DFT results

ordered Cd₀.₆Zn₀.₄S₀.₄Te₀.₆ [Imm2] was studied in PET-MAD-S 1.6 (machine-learned potential), where its lowest optical phonon at the zone centre (negative if imaginary) equals 26.29 cm⁻¹. Experimentally, CdP2 (P43212) at ambient pressure has a band gap of 2.02 eV (single crystal, 293 K). CdP2 [Pna21] (at 3 GPa) was studied in r2SCAN meta-GGA, where its calculated smallest direct gap equals 2.023 eV. C₄HN₅ [P2₁/c] (+2.4% biaxial strain parallel to (010), zero out-of-plane strain) was studied in HSE06+D3(BJ), where its calculated band gap equals 5.31 eV. ordered Si₀.₁₂₅Ge₀.₈₇₅ [P4̄m2] (+1.5% uniaxial strain parallel to [001]) was studied in r2SCAN meta-GGA, where its volume equals 22.6 Å³/atom. Within MACE-MPA-0 (machine-learned potential), NiSc₂Ca [P4/mmm] (remark: without LO-TO splitting) is found to have a top optical phonon of 208 cm-1. WCuSr₂O₆ [C2/m] was studied in HSEsol, where its net moment equals 0.10 μB/atom. In₄Pd₂Sc₃ [P6̄] was studied in HISS+SOC, where its density of states within about 0.2 eV of the Fermi level equals 0.221 states/eV per atom. MoNb₂O₈ [Cmm2] (-2.4% uniaxial strain parallel to [010]) was studied in r2SCAN meta-GGA, where its energy relative to the unstrained cell equals 7.760 meV/atom and its uniaxial stress, positive in tension equals -7.130 GPa.